DFT results

Formula, Space group, System, measured, Functional, Remark, Result
Ag4 O3 Se2, P213, -, -, HSE06, -, net magnetic moment μ 0.0 Bohr magnetons per atom
B2 Mg3 N4, P2/c, -, -, r²SCAN, -, calculated E_gap 3.1 eV
lanthanum nickel manganese oxide, P-62c, transition: Néel, -, "HSE06 fit to orders, Monte Carlo", -, Néel temperature TN from a fit to HSE06 energies of magnetic orderings 246 K
MnAlSiPS3, P3m1, -, -, r2SCAN+rVV10, -, net magnetic moment μ 0.0 Bohr magnetons per atom
B2 Co3, P4/mbm, -, -, r²SCAN, -, average volume per atom 8 Å3/atom
Ba2 Br1 Li1 O6, Fm-3m, (100) surface plane, -, r²SCAN, -, surface energy σ 0.7 J/m^2
Ag4 Cs1 K1 Se1 Te2, C2/m, "temperature: 300, doping: 20", -, a constant relaxation time in r2SCAN with spin-orbit coupling, -, constant-relaxation-time thermoelectric power for 10²⁰ electrons/cm³ at 300 K -65 μV K⁻¹; constant-relaxation-time thermoelectric power for 10²⁰ holes/cm³ at 300 K 91 μV K⁻¹
Fe2 Li1 Nb1 P2, Pmma, -, -, r²SCAN, -, bulk elastic modulus 139 GPa
Ir1 O6 Y3, R-3, -, -, HSE06, -, calculated E_gap 3.9 eV
BeMoN2, R3m, -, -, AFQMC on cohesion (with the RPA's size correction), -, E_coh (AFQMC) 5.85 eV per atom; relative correlation contribution to the cohesive energy 61 %
clinopyroxene zinc metasilicate, C2/c, nonmagnetic calculation, "ZnSiO3 (monoclinic, C2/c): formation enthalpy = -1262 kJ/mol (298 K)", r2SCAN+U+rVV10, -, E_form -2.5 eV per atom
chromium(III) vanadate, P41, -, -, r2SCAN+U, -, net magnetic moment μ 0.5 Bohr magnetons per atom
B1 C2 N1, P-6m2, -, -, r2SCAN+rVV10, -, density 2.34 g/cc; cohesive energy (E_coh) 7.32 eV per atom; DOS at the Fermi level 0.00 per eV per atom
Ca1 H1 O4 Si1 V1, C2/c, -, -, r2SCAN+U, -, maximum local moment m_max 1.38 μ_B; magnetization 0.00 T; min(E_non-FM) − EFM -19 meV per magnetic atom
Ba2 Bi1 Sb1 Sr2 Te1, I212121, -, -, HSE06, -, calculated smallest valence-to-conduction band separation at the same k-point 1.55 eV
Sc5Co4Pd6Al4Sb, I-4, "double counting: fixed, bands: r2scan, kelvin: 600", -, r2SCAN+DMFT at 600 K with a fixed double counting, -, magnetic-ion contribution to the states at the poorer edge of the DMFT gap (0 if there is no gap or a wide band sets it) 0.00 %
B2 Fe5 Si1, I4/mcm, (001) surface plane, -, r²SCAN, -, electron work function 4.7 eV
cubic potassium metatantalate, -, -, "smallest direct gap = 4.15 eV (295 K, spectroscopic ellipsometry)", r²SCAN, -, calculated smallest valence-to-conduction band separation at the same k-point 3.26 eV
As1 La1 Se1, C2/m, -, -, r2SCAN+rVV10, -, net magnetic moment μ 0.0 Bohr magnetons per atom
Bi2 Cu1 In1 O6, P-1, -, -, HSE06+D3, -, calculated smallest valence-to-conduction band separation at the same k-point 1.24 eV; density 8.76 g/cc
Co1 Mo2 Ni3 Si3, Pnma, -, -, r²SCAN, the magnetic order is undecided, net magnetic moment μ 0.2 Bohr magnetons per atom
Li2 O9 Tc4, C2/c, -, -, r²SCAN, -, density 5.94 g/cc; energy above the lowest-energy combination of other phases 78 meV atom⁻¹; cohesive energy (E_coh) 5.31 eV per atom
Cr1 Na1 P2 S6, Fdd2, (100) surface plane, -, r²SCAN, -, surface energy σ 0.4 J/m^2
Cs1 Cu4 F12 Rb1, Pmn21, (011) surface plane, -, r2SCAN+rVV10, -, surface energy σ 0.5 J/m^2